Crystal  Symmetry  Functional  Remark  Atomic volume [A^3/atom]  measured
Sc6Ir5Pt  Cmmm  r2SCAN+SOC  -  17  -
RbNaTeBr6  P312  PET-OMat-S (machine-learned potential)  -  41  -
tungsten dinitride (WN2)  P6422, #181  r2SCAN+D3(BJ)  -  21  WN2 (R-3m): volume = 13.18 Å³/atom (diffraction)
HfTa2Rh3Zn6  Cmm2, #35  PET-MAD-S 1.6 (machine-learned potential)  -  15  -
GaAl3Sb2As2  Amm2, #38  DFT (r2SCAN)  -  26  -
Ti4Nb3Pt2  P-3m1, #164  r2SCAN+SOC  -  16  -
B2Al3N5  Imm2, #44  MS-B86bl  -  9  -
MgCd3Zn2Te5S  Cm, #8  DFT (r2SCAN)  -  31  -
Co2Ni2CuRu2  Pm, #6  DFT (r2SCAN)  doubtful  12  -
Zr3TiPt4Pd8  I4/mmm, #139  EAM (force field)  -  17  -
ZrIr  Cmcm, #63  DFT (PBEsol)  -  18  ZrIr (Pm-3m): volume = 18.26 Å³/atom (diffraction)
Sr2Sn2ZnCdSb4  Cm  PET-OMat-S (machine-learned potential)  -  31  -
Sc2Al3Si2  C2/m, #12  DFT (PBEsol)  -  17  -
Pb6Te3SeS2  Pmmm, #47  HISS  -  31  -
SrPdIn  P-62m  DFT (PBEsol)  -  24  -
TaWCr2  Fm-3m  MACE-MPA-0 (machine-learned potential)  -  14  -
CuAlSTe  Cc, #9  DFT (PBEsol)  -  22  -
GaAl3As2SbP  Pm, #6  PET-OMAD-S+D3(BJ) (machine-learned potential)  -  23  -
NiAgAl2  P4/mmm, #123  DFT (PBEsol)  -  14  -
Au3VSe4  P-43m  DFT (PBEsol)  -  27  -
Nb2Rh3Zn  P4/mmm, #123  DFT (PBEsol)  -  15  -
RuRhZnSn  F-43m, #216  DFT (r2SCAN)  -  15  -
Mg2Cd3S3Se2  R3m, #160  r2SCAN+D4  -  25  -
CeTi2O6  P-31m, #162  hybrid DFT (HSE06)  -  12  CeTi2O6 (C2/c): volume = 12.28 Å³/atom (diffraction)
In4GaP5  I-4, #82  DFT (r2SCAN)  -  25  -
Te2O2SeS  Pm, #6  r2SCAN+D3(BJ)  -  20  -
TaMo2BC  Pmc21, #26  TM  -  12  -
Sc6Ge2PTe3  C2/m, #12  PET-OMAD-S (machine-learned potential)  -  22  -
MgCd3Zn2Se6  Cm, #8  DFT (r2SCAN)  -  26  -
Re2VSe5Te  Cm, #8  r2SCAN+D3(BJ)  -  21  -
HfTaGe  Pnma, #62  BEEF-vdW  -  18  -
PdHg  P213, #198  PET-MAD-S 1.6 (machine-learned potential)  -  18  PdHg (P4/mmm): volume = 16.95 Å³/atom (diffraction)